First-principles data

With GW (G₀W₀@PBE), we obtain for the calcium magnesium antimonide CaMg₂Sb₂ [P3̄m1] (-1.2% uniaxial strain along [1-100]) a calculated direct band gap of 2.109 eV.
With HSE06, we obtain for ordered In₀.₅Ga₀.₅Se₀.₅Te₀.₅ [Cm] a calculated direct band gap of 1.048 eV.
With GW (G₀W₀@PBE), we obtain for the gold copper oxide AuCuO [Cmme] (at 3 GPa) (remark: doubtful: the gap is so narrow that the bands may be crossed or inverted) a calculated direct band gap of 0.065 eV.
With HSE06, we obtain for the lanthanum scandium oxide LaSc₃O₆ [P3m1] (on the lattice of LaY3O6) a calculated direct band gap of 4.580 eV.
With PBE, we obtain for ordered In₀.₅Al₁.₅O₃ [R3] a calculated direct band gap of 3.864 eV.
Calculations on GaAl3O6 [Cm] with r2SCAN yield a calculated direct band gap of 4.650 eV. As measured, GaAl3O6 (alloy, R-3c) has a band gap of 7.88 eV (film, XPS energy-loss onset).
Calculations on Sc2MgHfO6 [R-3] (at 3 GPa) with rSCAN yield a calculated direct band gap of 5.158 eV.
With r²SCAN+rVV10, we obtain for H1 O2 Sc1 [Cmc2₁] (at 6 GPa) a calculated direct band gap of 4.992 eV.
With vdW-DF-C09, we obtain for S1 Te1 W1 [P6̄m2] (remark: doubtful: the gap is so narrow that the bands may be crossed or inverted) a calculated direct band gap of 0.137 eV.
With SCAN, we obtain for RbNa5S6 [Amm2] (+3% biaxial strain in the (010) plane, other dimensions held) a calculated direct band gap of 2.089 eV.
Calculations on wurtzite GaP [P63mc] (+1.2% uniaxial strain along [11-20]) with PBE yield a calculated direct band gap of 1.166 eV. Measurements on GaP (wurtzite, P63mc) find a band gap of 2.13 eV (nanostructure, 4 K).
With GLLB-SC, we obtain for phenacite-type Ge₃N₄ a calculated direct band gap of 3.277 eV.
Calculations on a 2D form of Pt2 S2 Se4 Ti1 (-2% uniaxial strain along a shortest lattice vector) with GFN1-xTB (tight binding) yield a calculated direct band gap of 0.440 eV.
With PBE, we obtain for beta-tridymite SiO2 [P63/mmc] (-2% biaxial strain in the (11-20) plane) a calculated direct band gap of 5.323 eV. As measured, unstrained SiO2 (P42/mnm) has an optical gap of 8.75 eV (single crystal, 290 K, optical absorption threshold).
With PBEsol, we obtain for wurtzite MgTe [P63mc] a calculated direct band gap of 2.402 eV. As measured, it has a band gap of 3.49 eV (β, wurtzite, direct).
Calculations on Na1 Sb1 Te2 [P3m1] with HSE06@PBE yield a calculated direct band gap of 0.678 eV. As measured, Na1 Sb1 Te2 (alloy, Fm-3m) has a band gap of 0.47 eV.
Calculations on HfZrSe4 [C2/m] (+0.5% biaxial strain in the (100) plane) with LDA (remark: doubtful: the gap is so narrow that the bands may be crossed or inverted) yield a calculated direct band gap of 0.046 eV.
Calculations on CuCd2GaS4 [I-42m] (-1.2% biaxial strain in the (100) plane) with HSE06 yield a calculated direct band gap of 1.790 eV.
Calculations on As2 S2 Te1 [I4₁md] with HSE06@PBE yield a calculated direct band gap of 2.015 eV.
Calculations on the scandium indium nitride Sc₂InN₃ [P4/mmm] (+4.5% uniaxial strain along [001], other dimensions held) with PBEsol yield a calculated direct band gap of 0.315 eV.
Calculations on the strontium hafnium oxide SrHfO₃ [Imma] with AM05 yield a calculated direct band gap of 4.031 eV. As measured, SrHfO3 (Pnma) has a band gap of 6.1 eV (film, spectroscopic ellipsometry).
With HSE06@PBE, we obtain for the gallium aluminum nitride GaAl₂N₃ [C222] a calculated direct band gap of 4.611 eV. In experiments on GaAl2N3 (alloy, P63mc), the band gap is 4.87 eV (film, optical transmittance and reflectance).
Calculations on the indium bismuth iron oxide InBiFe₂O₆ [R3] with HSE06 yield a calculated direct band gap of 2.763 eV and a maximum spin magnetic moment on a single atom of 4.148 μB.
With HSE06@PBE, we obtain for a 2D form of ordered Zn₀.₅Hg₀.₅Br₂ (+1.2% biaxial strain in its plane) a calculated direct band gap of 3.251 eV.